formula & symmetry & case & theory & remark & result & experiment \\
\hline
PtMnS4 & P2/m & - & r²SCAN+rVV10 & not the ground state & largest single-site spin moment (m_max) 3.156 μ_B & - \\
ilmenite NiTiO3 & R-3 & -0.5% uniaxial strain along [0001] & PBEsol+U & not the ground state & largest single-site spin moment (m_max) 1.786 μ_B & unstrained NiTiO3 (R-3): ordered moment 2.3 μB (for Ni, neutron diffraction) \\
Ni2BaSi2O7 & I4/mmm, tetragonal & - & MS0 & not the ground state & largest single-site spin moment (m_max) 1.691 μ_B & - \\
Mn2CaAs2 & P-3m1, trigonal & - & hybrid DFT (HSE06) & not the ground state & largest single-site spin moment (m_max) 4.587 μ_B & - \\
ZnNiBaBr6 & P312, trigonal & - & DFT (r2SCAN) & - & largest single-site spin moment (m_max) 1.564 μ_B & - \\
wolframite-type MoNiO4 & - & -2% biaxial strain in the (001) plane & r²SCAN+rVV10 & not the ground state & largest single-site spin moment (m_max) 1.621 μ_B; E(ε) − E(0) 7.860 meV atom⁻¹; mean in-plane normal stress in the tension-positive convention -6.201 GPa & unstrained MoNiO4 (C2/m): ordered moment 1.62 μB (for Ni, 1.5 K, neutron powder diffraction) \\
NbCrSr2O6 & C2/m, monoclinic & - & DFT (r2SCAN) & not the ground state & largest single-site spin moment (m_max) 2.484 μ_B & - \\
VScO3 & R3c, rhombohedral & - & PBEsol+U & - & largest single-site spin moment (m_max) 1.887 μ_B & - \\
PbAlMn & Pnma, orthorhombic & - & HLE16 & - & largest single-site spin moment (m_max) 4.042 μ_B & - \\
MnLiCsTe2 & I-4m2, tetragonal & +1.6% biaxial strain in the (001) plane, other dimensions held & hybrid DFT (HSE06) & not the ground state & largest single-site spin moment (m_max) 4.663 μ_B; E(ε) − E(0) 2.578 meV atom⁻¹; mean in-plane normal stress in the tension-positive convention 0.746 GPa & - \\
NiPtF6 & R-3 & -1.5% biaxial strain in the (10-10) plane & r²SCAN+rVV10 & - & largest single-site spin moment (m_max) 1.729 μ_B; E(ε) − E(0) 1.734 meV atom⁻¹; mean in-plane normal stress in the tension-positive convention -1.584 GPa & - \\
H4CuO2Br2 & C2/m, monoclinic & - & DFT-PBEsol & not the ground state & largest single-site spin moment (m_max) 0.565 μ_B & - \\
HgMnMg2Te4 & P3m1, trigonal & - & hybrid DFT (HSE06) & not the ground state & largest single-site spin moment (m_max) 4.680 μ_B & - \\
V2MgBr6 & C2/m, monoclinic & - & r²SCAN+D3(BJ) & not the ground state & largest single-site spin moment (m_max) 2.707 μ_B & - \\
TiMnF6 & Fm-3m, cubic & +1% uniaxial strain along [111] & MS-B86bl & - & largest single-site spin moment (m_max) 4.627 μ_B; E(ε) − E(0) 0.213 meV atom⁻¹; uniaxial stress (tension positive) 0.450 GPa & - \\
OsLiF6 & R-3, rhombohedral & - & r²SCAN+SOC & - & largest single-site spin moment (m_max) 2.209 μ_B; highest atom-resolved orbital moment mL in absolute value 0.110 μ_B & - \\